DFT (r2SCAN) predicts that Ba32Y15CuO48F16 [Cm] has a largest atomic moment of 0.93 μB and a magnetisation of 0.01 T.
DFT (r2SCAN) predicts that Fe2PtB [Cmcm, #63] has a largest atomic moment of 3.15 μB, a magnetisation of 0.14 T, a size of the spin polarisation at Fermi level of 3 % and a lead of parallel spins over the best other order of -39 meV per magnetic atom.
DFT (r2SCAN) predicts that Sc2As [I4/mmm, #139] has a largest atomic moment of 0.44 μB, a magnetisation of 0.20 T, a size of the spin polarisation at Fermi level of 0.00 % and a lead of parallel spins over the best other order of 11.4 meV per magnetic atom.
DFT (r2SCAN) gives Mg6OsTe35O78 [P1, #1] (remark: the magnetic order is undecided) a largest atomic moment of 0.87 μB and a magnetisation of 0.01 T.
r²SCAN+U predicts that CaMnAlO4 [Pc, #7] has a largest atomic moment of 3.36 μB, a magnetisation of 0.00 T and a lead of parallel spins over the best other order of -24.5 meV per magnetic atom.
DFT (r2SCAN) gives Pd2Pt4Au3 [Immm, #71] (remark: the magnetic order is undecided) a largest atomic moment of 0.20 μB, a magnetisation of 0.06 T, a size of the spin polarisation at Fermi level of 3 % and a lead of parallel spins over the best other order of 1 meV per magnetic atom.
r²SCAN+rVV10 gives KBaCa3Co8GaGe7 [I4mm, #107] (remark: the magnetic order is undecided) a largest atomic moment of 0.68 μB, a magnetisation of 0.00 T, a size of the spin polarisation at Fermi level of 0.00 % and a lead of parallel spins over the best other order of -3 meV per magnetic atom.
DFT (r2SCAN) predicts that L12 FePt3 has a largest atomic moment of 3.62 μB, a magnetisation of 0.00 T, a size of the spin polarisation at Fermi level of 0.00 % and a lead of parallel spins over the best other order of -33 meV per magnetic atom. In experiments on FePt3 (Pm-3m), the ordered moment is 3.3 μB (Cu3Au type, for Fe, atomically ordered, neutron diffraction). In experiments on Fe0.25Pt0.75 (alloy, Fm-3m), the saturation moment per atom is 0.94 μB (4.2 K, magnetization).
DFT (r2SCAN) gives Mn2Fe3Zn [P4/mmm] (remark: the magnetic order is undecided) a largest atomic moment of 3.55 μB, a magnetisation of 0.00 T, a size of the spin polarisation at Fermi level of 0.00 % and a lead of parallel spins over the best other order of 0.0 meV per magnetic atom.
r²SCAN+rVV10 predicts that V7S15 [P-1, #2] (remark: the magnetic order is undecided) has a largest atomic moment of 1.82 μB, a magnetisation of 0.37 T, a size of the spin polarisation at Fermi level of 85 % and a lead of parallel spins over the best other order of 0.0 meV per magnetic atom.
DFT (r2SCAN) gives Pb2VO4 [P42/mbc, #135] a largest atomic moment of 0.82 μB, a magnetisation of 0.11 T and a lead of parallel spins over the best other order of 1 meV per magnetic atom.
DFT (r2SCAN) gives CoIr7Au [P-3m1, #164] a largest atomic moment of 2.10 μB, a magnetisation of 0.00 T, a size of the spin polarisation at Fermi level of 0.00 % and a lead of parallel spins over the best other order of -10 meV per magnetic atom.
DFT (r2SCAN) gives tetragonal Mn3Ge a largest atomic moment of 3.60 μB, a magnetisation of 0.27 T, a size of the spin polarisation at Fermi level of 57 % and a lead of parallel spins over the best other order of -153 meV per magnetic atom. In experiments on it, the ordered moment is 1.9 μB (D0_22, for Mn, 298 K, composition Mn3.4Ge, site II) and the saturation magnetisation is 0.09 T (D0_22, 298 K).
DFT (r2SCAN) predicts that Cr2(TeO3)3 [P63/m, #176] has a largest atomic moment of 2.35 μB, a magnetisation of 0.00 T and a lead of parallel spins over the best other order of -22 meV per magnetic atom.
r²SCAN+rVV10 gives Na2Y7 [P-3m1] (remark: the magnetic order is undecided) a largest atomic moment of 0.39 μB, a magnetisation of 0.10 T, a size of the spin polarisation at Fermi level of 8 % and a lead of parallel spins over the best other order of 1.8 meV per magnetic atom.
DFT (r2SCAN) predicts that GdY7Si8O28 [P2, #3] (remark: the magnetic order is undecided) has a largest atomic moment of 6.85 μB, a magnetisation of 0.14 T and a lead of parallel spins over the best other order of 0.0 meV per magnetic atom.